{"formula": "tetragonal Ru₂NiGa₂", "sg": "I4mm", "xc": "revTPSS", "electronic DOS in a window of about ±0.2 eV centered on the Fermi energy [states/eV per atom]": 1.246}
{"formula": "cubic Sr₄Ga₆O₁₂S", "sg": "I-43m", "case": "+2.25% biaxial strain in the (001) plane, other dimensions held", "xc": "HSE06", "computed minimum vertical band gap [eV]": 3.518}
{"formula": "orthorhombic Li₅NBr₂", "sg": "Immm", "case": "-1.5% biaxial strain in the (001) plane", "xc": "HSE06", "computed energy band gap [eV]": 3.45}
{"formula": "mu-Ta₇Co₆", "case": "at 3 GPa", "xc": "r2SCAN", "electronic DOS in a window of about ±0.4 eV centered on the Fermi energy [states/eV per atom]": 0.958}
{"formula": "monoclinic SiF₄", "sg": "C2/c", "xc": "r²SCAN+rVV10", "remark": "doubtful", "direction-averaged hole mass mh (harmonic mean) [m_0]": 6.756}
{"formula": "orthorhombic IrCo₅Ag₂", "sg": "Amm2", "case": "-1% uniaxial strain along [001]", "xc": "PBEsol", "magnetization M [Bohr magnetons per atom]": 1.21}
{"formula": "hexagonal Mn₂RhN", "sg": "P-6m2", "xc": "PBEsol", "electronic DOS in a window of about ±0.2 eV centered on the Fermi energy [states/eV per atom]": 1.148, "Fermi-surface average of vF [10⁵ m/s]": 2.759}
{"formula": "tetragonal BaCaTe₂", "sg": "P4/mmm", "xc": "vdW-DF-C09", "C33 [GPa]": 97.86, "C44 [GPa]": 14.59, "VRH Poisson's ratio": 0.259, "vL (polycrystal) [km/s]": 3.846, "isotropic aggregate VS [km/s]": 2.193, "elastic Debye temperature θD [K]": 217.2}
{"formula": "BaGa2SnO6", "sg": "P4/mmm", "xc": "MS-PBEl", "volume per atom [Å³/atom]": 11.9}
{"formula": "Sb4TeSe3Cl4", "sg": "P3m1", "case": "-2.4% biaxial strain in the (0001) plane", "xc": "HSE06+D3", "lattice parameter along the a axis [angstrom]": 7.942, "c-axis length [angstrom]": 6.437, "density [g/cm³]": 4.691, "avg. NN distance rNN [angstrom]": 2.681, "shortest Cl–neighbor distance in the first coordination shell [angstrom]": 2.605, "distance from Cl to its farthest first-shell neighbor [angstrom]": 3.055}
{"formula": "orthorhombic MgIr₂S₆", "sg": "Cmmm", "xc": "MS1", "electronic DOS in a window of about ±0.4 eV centered on the Fermi energy [states/eV per atom]": 0.713}
{"formula": "Tl3PoF", "sg": "Pm-3m", "xc": "r2SCAN", "vL (polycrystal) [km/s]": 2.269, "isotropic aggregate VS [km/s]": 1.186, "elastic Debye temperature θD [K]": 127.1}
{"formula": "Ta2PdS6", "sg": "C2/m", "case": "+3% biaxial strain in the (100) plane", "xc": "r²SCAN+D3(BJ)", "computed energy band gap [eV]": 0.19, "lab value": "Ta2PdS6 (C2/m): band gap 0.82 eV (nanostructure, 3 layers)"}
{"formula": "orthorhombic La₂NiSb", "sg": "Pnma", "xc": "BEEF-vdW", "E_f [eV/atom]": -0.82}
{"formula": "cubic TiIrCoCu", "sg": "F-43m", "case": "on the lattice of TiIrCoAl", "xc": "PBEsol+SOC", "electronic DOS in a window of about ±0.2 eV centered on the Fermi energy [states/eV per atom]": 1.120, "max. atomic spin moment ms [Bohr magnetons]": 0.705, "maximum absolute m_orb over all atomic sites [Bohr magnetons]": 0.051}
{"formula": "trigonal Sn₂NiF₆", "sg": "P-3", "case": "spins alternating (10-10) planes", "xc": "HSE06", "computed energy band gap [eV]": 4.70}
{"formula": "trigonal Sn₃Sc₂Se₆", "sg": "P-31m", "xc": "MACE-MPA-0 (machine-learned potential)", "C44 [GPa]": 17.27, "VRH Poisson's ratio": 0.309, "vL (polycrystal) [km/s]": 3.645, "isotropic aggregate VS [km/s]": 1.915, "elastic Debye temperature θD [K]": 210.6}
{"formula": "rhombohedral Zr₅Sn₂C₃", "sg": "R-3m", "xc": "r2SCAN", "E_f [eV/atom]": -0.97}
{"formula": "trigonal RuAg₂Cu₃", "sg": "P3m1", "xc": "PBEsol", "remark": "doubtful", "spin polarization around the Fermi energy [%]": 1.06}
{"formula": "tetragonal InSc₄N₅", "sg": "I4/m", "xc": "r2SCAN", "elastic Debye temperature θD [K]": 768.5}
{"formula": "ST12 C", "xc": "B1WC", "computed minimum vertical band gap [eV]": 6.810, "lab value": "C (diamond, Fd-3m): smallest direct gap 7.3 eV (Γ25'v to Γ15c)"}
{"formula": "orthorhombic Hf₂Ti₂PdCu", "sg": "Cmmm", "case": "-3.6% biaxial strain in the (001) plane", "xc": "CHGNet 0.3.0 (machine-learned potential)", "remark": "doubtful: it relaxed to a cell whose proportions differ from the given one's by over 8%", "ΔE vs. the undeformed cell [meV/atom]": 10.73, "mean in-plane normal stress in the tension-positive convention [GPa]": -3.216}
{"formula": "Sc2In3BN6", "sg": "P3m1", "xc": "r2SCAN", "density [g/cm³]": 6.584, "avg. NN distance rNN [angstrom]": 2.205, "lattice parameter along the a axis [angstrom]": 3.161, "c-axis length [angstrom]": 15.43, "average of the 6 shortest interatomic distances from the B site [angstrom]": 2.055}
{"formula": "orthorhombic TiHf₂VO₈", "sg": "C222", "xc": "r2SCAN", "E_f [eV/atom]": -3.31}
{"formula": "monoclinic Ni₃Sn₄", "sg": "C2/m", "case": "-3.6% uniaxial strain along [100]", "xc": "LDA", "remark": "doubtful: the average over energy may be far from the value at the Fermi level itself, and can even change the other way", "electronic DOS in a window of about ±0.2 eV centered on the Fermi energy [states/eV per atom]": 0.417}
{"formula": "cubic LiNbFeSn", "sg": "F-43m", "xc": "r2SCAN", "E_f [eV/atom]": -0.12}
{"formula": "trigonal La₆Co₂Pd", "sg": "P-31c", "xc": "AM05", "remark": "doubtful: it includes the strain energy of another functional's geometry", "E_f [eV/atom]": -0.14}
{"formula": "orthorhombic Y₂SiO₅", "sg": "Pnma", "xc": "r2SCAN", "remark": "doubtful", "direction-averaged hole mass mh (harmonic mean) [m_0]": 2.020}
{"formula": "ScPO4", "sg": "P6222", "case": "on the lattice of AlPO4", "xc": "LAK", "electron band mass [m_0]": 0.59}
{"formula": "Y2ScAlO6", "sg": "C2/m", "xc": "r2SCAN", "E_f [eV/atom]": -3.69}
{"formula": "trigonal AlGaN₂", "sg": "P3m1", "xc": "LDA", "E_f [eV/atom]": -1.19}
{"formula": "tetragonal Ti₅Pt₃", "sg": "P-4m2", "xc": "r2SCAN", "volume per atom [Å³/atom]": 15.6}